HSE06 gives Al2S3 [I41md] an enthalpy of formation of -1.2 eV atom⁻¹. When Al2S3 (P61) is measured, the formation enthalpy is -172.9 kcal/mol (298 K, combustion microbomb calorimetry). r2SCAN predicts that Fe3NiP4 [Pm, No. 6] has a fully quasi-harmonic mean linear thermal expansivity at room temperature computed with r2SCAN of 10.4 ppm/°C and a fraction of the positive contribution to thermal expansion canceled by modes with negative Grüneisen parameters at room temperature (r2SCAN) of 2 %. AMSET without the carriers' screening of phonons (r2SCAN's bands fitted to HSE06's, with spin-orbit coupling) predicts that K2Mg2Si2O7 [P-31m, No. 162] has a POP share of the total electron scattering rate at 600 K (pure crystal) of 98 %, a best-to-worst-axis S²σ ratio at 600 K from AMSET, at the electron concentration that maximizes the best-axis S²σ of 1.0, a (S²σ)_max along the best-performing axis (n-type, T = 600 K, AMSET) of 1.5 μW/(cm K²), an AMSET n-type conductivity at 600 K for n = 10¹⁹ cm⁻³ of 18 S/cm and an electron mobility at n = 10¹⁹ cm⁻³ and 600 K (AMSET) of 11 cm2/V·s. r2SCAN, from the Fermi surface predicts that W5Si3N [P63/mcm] has an average plasma frequency of 3.65 eV. r2SCAN predicts that NbSiO4 [I41/amd] has a net spin moment of 0.0 Bohr magnetons per atom. HSE06 predicts that Cu2SiS3 [Cmc21, No. 36] has a double refraction at 248 nm calculated from HSE06 hybrid-functional bands of 0.619 and a real part of the complex refractive index at 248 nm from HSE06 bands of 2.91. HSEsol predicts that CaGa2SnAs4 [I-42m, No. 121] has a theoretical electronic band gap of 0.8 eV. r2SCAN gives YCoGa3Ge [I4mm] an incompressibility of 97 GPa. r2SCAN+rVV10 predicts that MgZnSn2As4 [I-4] has a phononic thermal conductivity κph parallel to the crystallographic a axis at room temperature from the BTE at the r2SCAN level of 12.22 W/m·K, a b-axis lattice thermal conductivity at room temperature from the Boltzmann transport equation with r2SCAN of 12.22 W/m·K, a phonon thermal conductivity along the c axis at room temperature from r2SCAN Boltzmann transport calculations of 12.48 W/m·K, a thermal-conductivity-weighted median phonon mean free path at room temperature from r2SCAN BTE calculations of 204.9 nm, an isotropic average of the lattice thermal conductivity tensor at room temperature without isotopic disorder (phonon Boltzmann equation, r2SCAN meta-GGA) of 12.61 W/m·K and a four-phonon contribution to the total scattering rate of heat-carrying phonons at room temperature (BTE, r2SCAN) of 11.5 %. r2SCAN gives the (11-1) surface of Pd2InAs [P21/c] a surface energy σ of 1.0 J/m^2. r2SCAN gives a (102) slab of chalcopyrite lithium gallium telluride [I-42d, No. 122] a surface energy σ of 0.4 J/m^2. r2SCAN gives LiLuTe2 [P3m1, No. 156] an enthalpy of formation of -1.4 eV atom⁻¹. r2SCAN predicts that MnP-type platinum silicide has an rms Fermi velocity of 7.83 10⁵ m/s, an unscreened plasma frequency along a of 5.00 eV, a plasma frequency along the b axis of 4.94 eV and a c-axis plasma energy ħω_p of 4.59 eV. Meep, on r2SCAN gives Ni2TaAl [Fm-3m, No. 225] an ER of the wire-grid polarizer (WGP) at 365 nm of 61.8 dB and a transmission of the wire grid at 365 nm of 58 %. r2SCAN predicts that ScTiN2 [R-3m, No. 166] has a r2SCAN electron-phonon resistivity at room temperature in the lowest-resistivity direction, including any SOC correction of 14.61 uOhm cm. r2SCANh gives Sr5Ta2O10 [Cmc21, No. 36] an enthalpy of formation of -3.2 eV atom⁻¹. r2SCAN+rVV10 predicts that BaAgIn4 [Cmcm, No. 63] has an enthalpy of formation of -0.4 eV atom⁻¹. r2SCAN predicts that Hf2MoAl3 [P63/mmc, No. 194] has an enthalpy of formation of -0.4 eV atom⁻¹. r2SCAN predicts that YIn3N4 [Cm, No. 8] has an average volume per atom of 16 Å³/atom. an optimally tuned hybrid (PBE-based) predicts that Ag3AsSe4 [Pmn21, No. 31] has a tuned fraction of short-range exact exchange of 27.1 % and a mean-square spread of the Wannier orbital chosen for optimal tuning of 2.47 Å². r2SCAN+rVV10 gives the (101) surface of CaB2C2 [I4/mcm] a surface energy σ of 1.7 J/m^2. r2SCAN gives the (041) surface of SrMg4Ga2 [Cmmm] a surface energy σ of 0.8 J/m^2. linear response in r2SCAN gives YB2C2 [P4/mbm, No. 127] a λe-ph of 0.50. Experimentally, it has an electron–phonon coupling constant of 0.4 (polycrystal, by McMillan's formula, McMillan formula with Tc = 1.0 K). HSE06 predicts that NiFe2O4 [P4122] (temperature: 300, grain: 20) (remark: without scattering by spins) has a lattice thermal conductivity along the most conductive direction at room temperature from the Boltzmann transport equation with HSE06 of 26.28 W/m·K, an average lattice thermal conductivity without isotope scattering at room temperature from the Boltzmann transport equation using HSE06 of 25.38 W/m·K, a HSE06 lattice thermal conductivity in the a direction at room temperature from the phonon BTE of 24.63 W/m·K, a κ_lat along the b axis at room temperature from the phonon Boltzmann equation in HSE06 of 24.63 W/m·K and a κL along c at room temperature (HSE06, phonon BTE) of 26.28 W/m·K. In the lab, NiFe2O4 (Fd-3m) shows a thermal conductivity of 12.3 W/(m K) (polycrystal, 93.3% dense, 300 K, laser flash diffusivity). In the lab, NiFe2O4 (inverse spinel, Fd-3m) shows a thermal conductivity of 3.8 W/(m K) (298 K, approximate value).